Calculated properties

[DFT (r2SCAN)] Fe₂Pd₇ [#12]: atomic volume = 14.5 Å³ per atom
[DFT (r2SCAN)] TlCrGeSeS3 [R-3]: atomic volume = 26.5 Å³ per atom
[hybrid DFT (HSE06)] w-BN [P63mc]: atomic volume = 5.8 Å³ per atom; vs experiment: BN (F-43m): volume 5.91 Å³/atom (diffraction)
[DFT (r2SCAN)] Pd₅GeTe₂ [#139]: atomic volume = 19.0 Å³ per atom
[DFT (r2SCAN)] MoTe₂ [#190]: atomic volume = 28.6 Å³ per atom; vs experiment: MoTe2 (P63/mmc): volume 24.96 Å³/atom (diffraction)
[DFT (r2SCAN)] Sc2NiSi6 [Cmmm]: atomic volume = 15.5 Å³ per atom
[DFT (r2SCAN)] Sc₈Zr₄Co₂RuSnSi₂ [#71]: atomic volume = 20.2 Å³ per atom
[r²SCAN+rVV10] Cd9Te7Se2 [P-4m2]: atomic volume = 33.0 Å³ per atom